We ran HSE06@PBE on tetragonal Ga4Li3NaS8 (P-4) and found that its theoretical band gap is 3.9 eV. When the (010) surface of Sc3AlN4 (C2/m) (6.2 Å film) is calculated with DFT-PBEsol (remark: doubtful: the cells may differ in a second way, such as a distortion that only some of them made, so their differences needn't come from the stated change), the theoretical band gap is 1.0 eV. When the cubic Na2Te(111) surface (Fm-3m) (12.3 Å thick film) is calculated with PBE0@PBE, the theoretical band gap is 3.7 eV. We ran DFT-r2SCAN on the cubic Br6OsRb2(111) surface (Fm-3m) (6.0 Å thick film) and found that its theoretical band gap is 0.0 eV. We ran HSE06@PBE on the m-O2Zr(010) surface (7.8 Å thick film) and found that its theoretical band gap is 3.5 eV. When bulk O2Zr (P21/c) is measured, the band gap is 5.5 eV. We ran PBE+D3(BJ) on a two-dimensional (2D) nanosheet of monoclinic BiSSbTe2 (C2/m) (1L) and found that its theoretical band gap is 0.8 eV. We ran revTPSS on WMoTe2Se2 (Pm) and found that its theoretical band gap is 0.8 eV. We ran HSE03 on a sheet of BN (Fmm2) (1 layer) and found that its theoretical band gap is 5.4 eV. Measurements on BN (hexagonal, trilayer, P63/mmc) find a band gap of 6.2 eV (few layers, doped, 3 layers, 4.7 K, scanning tunnelling spectroscopy). When the trigonal AlGa3In2N6(10-10) surface (P31m) (4.9 Å thick film) is calculated with optB88-vdW, the theoretical band gap is 0.7 eV. We ran PBE+D3(BJ) on Bi6Sb2SeSTe10 (P1) and found that its theoretical band gap is 0.2 eV. We ran HSE06@PBE on the (100) surface of GeSi5 (I-4m2) (7.7 Å film, hydrogen-capped) and found that its theoretical band gap is 1.9 eV. We ran HSE06@PBE on the M'-O4TaY(010) surface (P2/c) (16.3 Å thick film) and found that its theoretical band gap is 6.0 eV. When O4TaY (P2/c) is measured, the optical gap is 5.1 eV (at an unstated temperature, from absorption and luminescence, on a powder). When the monoclinic ordered Sn0.5Ge0.5O2(010) surface (P21/c) (4.6 Å thick film) is calculated with HSE03, the theoretical band gap is 3.3 eV. We ran DFT-PBEsol on Ga4AlSb5 (R3m) and found that its theoretical band gap is 0.1 eV. Experiment gives Al0.2Ga0.8Sb (alloy, F-43m) a band gap of 0.94 eV (300 K, cast ingot, p-type 8.6e17 to 2.8e18 cm-3, optical). When a sheet of HfSe2 is calculated with DFT-PBEsol, the theoretical band gap is 0.4 eV. When a two-dimensional (2D) nanosheet of monoclinic MoS3Se3W2 (Cm) (1L) is calculated with PBE+D3(BJ), the theoretical band gap is 1.7 eV.